First-principles data

crystal & symmetry & system & functional & result & experiment \\
\hline
GeSe2 & I-42d & - & G0W0+BSE & median of the optical transition energies 5.407 eV & - \\
Mg2RuIrZn2 & Amm2, No. 38 & 1 + 1 superlattice & PET-OMat-S (machine-learned potential) & elastic-constant Debye temperature T_D 314.5 K & - \\
Cu2Ni2InSb & P-4m2, No. 115 & 2 + 2 superlattice & DFT (PBEsol) & atomic volume 14.3 Å³/atom & - \\
Cr4CoRh & F-43m, No. 216 & 1 + 1 superlattice & TM & D(E) averaged from about 0.4 eV below to about 0.4 eV above E_F 0.972 states/eV per atom & - \\
YbPd2Pt & P4/mmm, No. 123 & - & SCAN & D(E) averaged from about 0.4 eV below to about 0.4 eV above E_F 0.755 states/eV per atom & - \\
post-perovskite magnesium metagermanate & - & - & evGW0@r²SCAN & calculated bandgap energy 5.53 eV & MgGeO3 (Pbca): optical gap 5.68 eV (polycrystal, 295 K, diffuse reflectance) \\
ZrGeO4 (zirconium germanate) & Cmmm, No. 65 & - & DFT (r2SCAN) & effective mass of electrons 0.40 m₀ & - \\
TiNb & P-3m1, No. 164 & 4 + 4 superlattice & DFT-LDA & calculated bandgap energy 0.00 eV & - \\
MnNi5 & Amm2, No. 38 & - & MACE-MPA-0 (machine-learned potential) & atomic volume 11.2 Å³/atom & - \\
Pu2Ir3Rh3B4 & P6/mmm, No. 191 & 1 + 1 superlattice & HISS & calculated bandgap energy 0.00 eV & - \\
In2Au4BiSb & Amm2, No. 38 & 2 + 2 superlattice & hybrid DFT (HSE06) & D(E) averaged from about 0.4 eV below to about 0.4 eV above E_F 0.325 states/eV per atom & - \\
NaCuMnSe2 & P3m1, No. 156 & - & SevenNet-0 (machine-learned potential) & formation energy -0.58 eV/atom & - \\